Calculated properties

We ran phonons alone in r2SCAN, at 300 K on ordered Hf0.5Zr0.5C [P4/mmm] and found that its mean free path of conduction electrons at room temperature with the r2SCAN meta-GGA is 21.8 nm.

We ran HSE06 on Ba3Ta6Si4O26 [P-62m] and found that its atomic volume is 14 Å3/atom. When Ba3Ta6Si4O26 (P-62m) is measured, the volume is 13.91 Å³/atom (diffraction).

When HgIn4As4Se [R3m] is calculated with HSE06+D3, the heat of formation is -0.3 eV/atom.

We ran r2SCAN+rVV10 on Ag2CdSiTe2Se2 [C2] and found that its D_calc is 5.73 g/cm³ and its cohesive energy of the solid is 3.15 eV/atom.

We ran r2SCAN+rVV10 on YSAG (yttrium scandium aluminum garnet) and found that its bulk elastic modulus is 175 GPa.

When the Zn3MnS4 (102) surface [I-42m] is calculated with r2SCAN+U, the γ_surf is 0.6 J m⁻².

When the Sc3Zn2Al (131) surface [Cmmm] is calculated with PBEsol, the work function is 3.9 eV.

When Zr3Cu4Ge2 [P-62m] is calculated with r2SCAN, the shear modulus G is 79 GPa and the E is 200 GPa.

When the (110) surface of HfNb2Mo [Immm] is calculated with r2SCAN, the work function is 3.9 eV.

When wolframite-type nickel molybdate is calculated with r2SCAN+U with independent particles and r2SCAN+U's gap, where absorption reaches 1 per μm (remark: by direct transitions alone, 0.11 eV above the indirect gap), the absorption onset (α = 1 μm⁻¹) is 2.56 eV.

We ran r2SCAN on the ordered Ba0.875Sr0.125TiO3 (001) surface [I4mm] and found that its γ_surf is 1.1 J m⁻².

We ran r2SCAN on the HfZr4N (301) surface [C2/c] and found that its γ_surf is 2.0 J m⁻².

We ran r2SCAN on the Lu6TeO12 (0001) surface [R-3] and found that its γ_surf is 1.0 J m⁻².

We ran G0W0 with the Wannier-Mott model (from r2SCAN) on ZnAlPS [R3m] (remark: with the binding by the Wannier-Mott model) and found that its calculated G0W0+BSE optical gap is 3.38 eV and its lowest direct excitonic transition energy from G₀W₀ and the Bethe–Salpeter equation is 3.38 eV.

When CaRhBi2 [Cmcm] is calculated with r2SCAN, the heat of formation is -0.4 eV/atom.

When TlMn2S4 [P2/m] is calculated with r2SCAN+U, the heat of formation is -0.6 eV/atom.

When ordered AgIn0.5Ga0.5S2 [I-4] is calculated with derived from AMSET without the carriers' screening of phonons (r2SCAN's bands fitted to HSE06's, with spin-orbit coupling), and from the phonons' Boltzmann equation (r2SCAN), the figure of merit zT at 900 K and optimal electron doping, with κl scaled from its 300 K value is 1.012.

When Cu2CdSiSe3S [Pmn21] is calculated with HSE06, the net spin moment is 0.0 μB/atom.

We ran r2SCAN on the (10-10) surface of Au2Cd3 [P-3m1] and found that its γ_surf is 0.8 J m⁻².

When rhombohedral BiFeO3 [R3c] is calculated with HSE06, the net spin moment is 0.0 μB/atom. As measured, BiFeO3 (perovskite) has a saturation moment per atom of 0.01 μB (in a saturating field, 5 K, weak ferromagnetism of canted antiferromagnet, epitaxial film, SQUID magnetometry).

When ordered MgSe0.5S0.5 [P-4m2] is calculated with r2SCAN, the heat of formation is -1.5 eV/atom.

When the Mg4NiIn (203) surface [P4/mmm] (no spin) is calculated with r2SCAN, the γ_surf is 0.8 J m⁻².

When CuZn2GaTe4 [I-42m] is calculated with HSE06, the atomic volume is 28 Å3/atom.

When NaHoSe2 [R-3m] is calculated with r2SCAN (remark: 4f moments left out), the net spin moment is 0.0 μB/atom.

We ran DD-r2SCANH with spin-orbit coupling on Mg2ZnN2 [I4/mmm] and found that its calculated energy band gap is 1.7 eV.

When Li7W5O16 [Cm] is calculated with r2SCAN, the atomic volume is 11 Å3/atom.

We ran Boltzmann equation in the hybrid HSE06 on ordered Sc2Te0.5S2.5 [C2/m] (temperature: 300) and found that its average κL at room temperature (HSE06, BTE) is 4.25 W/(m·K), its min. principal κL (300 K, BTE, HSE06) is 2.18 W/(m·K), its ratio of largest to smallest principal lattice thermal conductivity at room temperature from the phonon Boltzmann equation at the HSE06 level is 3.15, its mean ratio of phonon linewidth to phonon frequency at room temperature from the Boltzmann equation with HSE06 force constants is 1.81 % and its relative coherence contribution to the lattice thermal conductivity at room temperature (BTE, HSE06) is 5.12 %.

We ran TASK on Rb2W2O7 (rubidium ditungstate) [P21/c] and found that its calculated difference between the minimum direct gap and the fundamental gap with the TASK functional is 0.52 eV.

We ran r2SCAN on Sr4Nb2O9 [P-3c1] and found that its net spin moment is 0.0 μB/atom.

When the (11-22) surface of TaAl5 [P6322] is calculated with r2SCAN+rVV10, the γ_surf is 1.7 J m⁻².

We ran r2SCAN, intrinsic part, bands filled at 300 K on Hf4C3O [Cmmm] and found that its r2SCAN spin Hall conductivity with spin polarization parallel to the spin current is 127 ħ/e S/cm and its σSH (r2SCAN) is -152 ħ/e S/cm.

We ran r2SCAN+rVV10 on the Sb2TeSe2 (0001) surface [R3m] and found that its γ_surf is 0.2 J m⁻².